DFT results

| Compound | Space group | Case | Theory | Remark | V/N [A^3/atom] | experiment |
|---|---|---|---|---|---|---|
| tetragonal BaMgAsBr | P4/nmm | - | GGA-PBEsol | - | 28.3 | - |
| orthorhombic MgZr3Zn2NiAl2 | Amm2 | - | PET-OMat-S (machine-learned potential) | - | 17.5 | - |
| rhombohedral GaB3N3P | R3m | - | HSE06 hybrid DFT | - | 8.6 | - |
| orthorhombic PdTeSe | Pmn2_1 | - | SCAN | - | 22.8 | - |
| monoclinic SrPdO3 | C2/m | (010) biaxial strain, ε = +2% | DFT-LDA | - | 13.2 | - |
| monoclinic MgZnSeTe | Cc | - | GGA-PBEsol | - | 27.2 | - |
| triclinic AgSiF6 | P-1 | - | r2SCAN meta-GGA | - | 12.1 | - |
| Be3ZnS3Te | R3m | - | PET-MAD-S 1.6 (machine-learned potential) | - | 17.5 | - |
| orthorhombic AgCNS | - | - | HSE06 hybrid DFT | - | 22.1 | volume = 20.16 Å³/atom (diffraction) |
| cubic TiHfZn4 | F-43m | - | HSE12 | - | 15.9 | - |
| orthorhombic TaNi | Cmcm | - | TM | - | 14.2 | - |
| trigonal RbMgInCl6 | P312 | - | PET-OMAD-S (machine-learned potential) | - | 29.8 | - |
| tetragonal LaPt5P | P4/mmm | - | r2SCAN meta-GGA | - | 17.3 | - |
| cubic SnCuGe | F-43m | - | r2SCAN meta-GGA | - | 19.5 | - |
| monoclinic KNaMg2Sn4O10F2 | C2/m | - | r²SCAN+rVV10 | - | 15.4 | - |
| chalcopyrite CuTlTe2 | - | - | PET-MAD-S 1.6 (machine-learned potential) | - | 31.4 | - |
| monoclinic GaAlS3 | Cc | - | SCAN+rVV10 | - | 21.4 | - |
| cubic Hf4Ir4Bi3Sb | P-43m | - | GGA-PBEsol | - | 21.4 | - |
| hexagonal Ti3Ni2Zn3 | P-62m | - | r²SCAN+rVV10 | - | 14.1 | - |
| half-Heusler TiPtGe | F-43m | +1% uniaxial strain along [111] | PET-MAD-S 1.6+D3(BJ) (machine-learned potential) | - | 17.4 | - |
| B19 NbPt | - | -0.8% [001] uniaxial strain | SG4 | - | 15.8 | - |
| rhombohedral LiCaBr3 | R3c | - | SevenNet-0 (machine-learned potential) | - | 29.1 | - |
| SiO2 | I-4 | - | MACE-MPA-0+D3(BJ) (machine-learned potential) | doubtful | 15.6 | SiO2 (P3121): volume = 12.62 Å³/atom (diffraction) |
| trigonal Ti2C (dititanium carbide) | P-3m1 | - | GFN1-xTB (tight binding) | - | 12.7 | - |